| Formula | Symmetry | Case | expt. | Functional | Result |
|---|---|---|---|---|---|
| Sr₂SbTe | C2/m, #12 | - | - | r2SCAN | density 4.83 g/cm³; energy above competing phases 59 meV/atom; cohesive energy 3.65 eV/atom |
| RbNaSiF6 | F-43m | - | - | DD-r2SCANH with spin-orbit coupling | excess of the least direct gap over the band gap by DD-r2SCANH 0.00 eV |
| Ag5O(SO4)2 | Imm2 | - | - | r2SCAN | formation energy -0.81 eV/atom |
| NaCoPdF₆ | R3, #146 | - | - | r2SCAN+U | density 4.35 g/cm³ |
| TlCaHfF₇ | Cmcm, #63 | - | - | HSE06 | calculated band gap 6.70 eV |
| Li₃BS₃ | R3m, #160 | - | - | r2SCAN | formation energy -1.15 eV/atom |
| anticotunnite Li₂S | - | ion: Li, by: vacancy, directions: 1 | - | a learned potential (on structures that it relaxed and DFT didn't) | migration barrier for Li by vacancies along the easiest path, by a learned potential 0.18 eV |
| Li₂SnN₂ | P-3m1, #164 | - | - | r2SCAN+rVV10 | volume 9.9 Å³/atom |
| ZnNi₃Fe₂O₈ | Imm2, #44 | - | - | r2SCAN | density 5.64 g/cm³; energy above competing phases 72 meV/atom; cohesive energy 4.75 eV/atom; states at Fermi level 0.35 per eV per atom |
| PdPt2RhO6 | Cmmm | - | - | r2SCAN | magnetic moment 0.00 μB/atom |
| Hg₃ICl | I4mm, #107 | - | - | rev-vdW-DF2 | density 6.71 g/cm³; energy above competing phases 90 meV/atom |
| LuNbCS | R3m | - | - | PBE | volume 15.0 Å³/atom |
| Bi₂HgTe₄ | P3m1, #156 | - | - | r2SCAN+rVV10 | density 7.67 g/cm³; energy above competing phases 42 meV/atom; cohesive energy 2.46 eV/atom |
| KAuO₂ | Cmcm, #63 | - | KAuO2 (Pmmm): density 7.06 g/cm³ (X-ray powder diffraction) | r2SCAN | density 5.84 g/cm³; energy above competing phases 6 meV/atom; cohesive energy 3.39 eV/atom |
| Li2InGaTe4 | I-4 | - | - | r2SCAN+rVV10 | formation energy -0.73 eV/atom |
| BaYCo₄O₇ | Cm, #8 | - | BaYCo4O7 (P63mc): volume 13.54 Å³/atom (diffraction) | r2SCAN+U | volume 13.6 Å³/atom |